Computed values

Pb₂ZrTiO₆ (lead zirconate titanate 50/50) (P4mm) was studied in DFT-PBE, where its frequency of the lowest Γ-point optical mode (negative values denote imaginary frequencies) equals 33.26 1/cm, its average high-frequency dielectric constant equals 6.237, its static refractive index n(0) averaged over directions equals 2.498 and its optical birefringence (extraordinary minus ordinary) equals -0.089. Measurements on PbZr0.5Ti0.5O3 (alloy, P4mm) find a refractive index of 2.54 (film, ellipsometry at 633 nm). Measurements on PbZr0.5Ti0.5O3 (perovskite, P4mm) find an electronic permittivity of 5.64 (film, spectroscopic ellipsometry).

Ge2BiSbTe5 (R3m) was studied in rVV10, where its volume per atom equals 32.9 Å³ per atom.

Within PET-OMat-S+D3(BJ) (machine-learned potential), WMoS₄ (P6̄m2) is found to have a volume per atom of 17.6 Å³ per atom.

Within DFT (LDA), body-centered cubic gold is found to have an average Fermi velocity of 14.03 10⁵ m/s.

Within DFT-PBEsol, GeH₄ (monogermane) (Cmcm) is found to have an average DOS within approximately ±0.2 eV of the Fermi level of 0.135 states/eV per atom.

Within DFT-r2SCAN, NbSi₂ (niobium disilicide) (Cmcm) is found to have a calculated bandgap energy of 0.00 eV. In the lab, NbSi2 (phase not stated) shows a band gap of 0 eV (metallic, no gap).

Within AM05, GeSi₂O₆ (C2) ((100) in-plane biaxial strain of +1.5%, no out-of-plane cell relaxation) is found to have a calculated bandgap energy of 4.38 eV.

Ge₂SbGaTe₅ (P3m1) ((0001)-plane biaxial strain: +0.8%) was studied in DFT-r2SCAN, where its average DOS within approximately ±0.2 eV of the Fermi level equals 0.219 states/eV per atom.

Within rev-vdW-DF2, LiSn₂SbBr₈ (P4mm) is found to have a mass density of 3.531 g cm⁻³, a mean nearest-neighbour distance of 2.724 Å, a unit cell dimension a of 5.607 Å, a length of lattice vector c of 15.04 Å and an average distance from the Li site to the atoms in its nearest-neighbour shell of 2.403 Å.

Within DFT (LDA), δ-zirconium(II) hydride (Fm3̄m) is found to have a volume per atom of 8.9 Å³ per atom. When ZrH2 (I4/mmm) is measured, the volume is 9.09 Å³/atom (diffraction).

Within DFT-PBE, Na₂HCl (R3̄m) ((101̄0)-plane biaxial strain: +1%) is found to have a static k value of 10.9.

Within DFT-PBEsol, Fe4PtPdNi2 (Pmm2) (-4.5% biaxial strain in the (100) plane, other dimensions held) is found to have a magnetization M of 1.50 μB per atom.

trigonal GST225 was studied in DFT-HSE06, where its calculated direct band gap equals 0.645 eV. As measured, it has an optical gap of 0.5 eV (hexagonal).

InAlO₃ (R3m) ((112̄0)-plane biaxial strain: -1%) was studied in DFT-PBEsol, where its volume per atom equals 10.8 Å³ per atom.

InScAlN₃ (P3m1) was studied in DFT-r2SCAN, where its effective mass of electrons equals 0.57 m_0.

Within PBE+rVV10L, Ba₂SrHfTi₂O₉ (Cmmm) (remark: doubtful) is found to have a hole eff. mass (directional harmonic avg.) of 1.262 m_0.

MgO (magnesium monoxide) (-0.75% [110] uniaxial strain) was studied in GLLB-SC, where its hole eff. mass (directional harmonic avg.) equals 0.963 m_0.

YSc2In2N5 (R3m) was studied in RPBE, where its hole eff. mass (directional harmonic avg.) equals 0.429 m_0.

Within PET-MAD-S 1.6 (machine-learned potential), SbGaAlP3 (Imm2) is found to have a frequency of the lowest Γ-point optical mode (negative values denote imaginary frequencies) of 21.64 1/cm.

SnW3O8 (R-3) was studied in PET-OMat-S (machine-learned potential), where its frequency of the lowest Γ-point optical mode (negative values denote imaginary frequencies) equals -528.3 1/cm.

CdHgS2 (P-4m2) (+1% uniaxial strain along [110]) was studied in Stillinger-Weber (force field), where its frequency of the lowest Γ-point optical mode (negative values denote imaginary frequencies) equals 102.2 1/cm.

Within DFT-PBE, NaNbO₃ (sodium metaniobate) (R3m) ((112̄0)-plane biaxial strain: +3.6%) is found to have a strain energy of 18.98 meV/atom and an average in-plane stress (tensile positive) of 6.198 GPa.

Within DFT-r2SCAN, TaNb₄N₅ (Cm) (-3% [001] uniaxial strain) is found to have a volume per atom of 10.7 Å³ per atom.

Within GW (G0W0 from PBE), MgTiO3 (P4mm) is found to have a calculated direct band gap of 5.075 eV. In experiments on MgTiO3 (geikielite, R-3), the band gap is 3.7 eV.

high-temperature clinoenstatite (magnesium metasilicate) (C2/c) was studied in SevenNet-0 (machine-learned potential), where its volume per atom equals 11.2 Å³ per atom. As measured, MgSiO3 (Pbca) has a volume of 10.43 Å³/atom (diffraction).

Within r2SCAN+D3(BJ), Cd₃Br₄Cl₂ (P1̄) ((100)-plane biaxial strain: -3.6%) is found to have a volume per atom of 26.5 Å³ per atom.

RuMnCoSi (F4̄3m) was studied in DFT-PBEsol (remark: without LO-TO splitting), where its highest Γ-point phonon frequency equals 308 1/cm.

Y₃Au₃Sb₄ (I4̄3d) ((001)-plane biaxial strain: +2.4%) was studied in DFT-r2SCAN, where its effective mass of electrons equals 0.27 m_0.

Within DFT (LDA), rutile vanadium(IV) oxide (P4₂/mnm) (-2% [001] uniaxial strain) (remark: doubtful) is found to have a volume per atom of 9.3 Å³ per atom. In the lab, unstrained VO2 (P42/mnm) shows a volume of 9.77 Å³/atom (diffraction).

LaGdW₂N₆ (Amm2) was studied in PBE+U, where its formation energy from the elements equals -1.20 eV per atom.

Within DFT-PBEsol, MoAg (Cmmm) (shear strain of +1.5% between the [010] and [100] directions) is found to have an average DOS within approximately ±0.2 eV of the Fermi level of 0.672 states/eV per atom, an average Fermi velocity of 5.647 10⁵ m/s, a strain energy of 1.563 meV/atom and a shear stress of 2.089 GPa.

CoSi₂ (cobalt disilicide) (P6/mmm) was studied in DFT-PBE, where its average DOS within approximately ±0.2 eV of the Fermi level equals 1.005 states/eV per atom, its energy difference ΔE with respect to the fluorite structure equals 781.0 meV/atom and its spin polarization near E_F equals 2.50 %.